{"compound": "BaZnOS", "space_group": "No. 36", "method": "GW (G₀W₀@PBEsol)", "calculated band-gap energy [eV]": 3.6, "measured": "BaZnOS (Cmcm): band gap = 3.9 eV (powder, diffuse reflectance)"}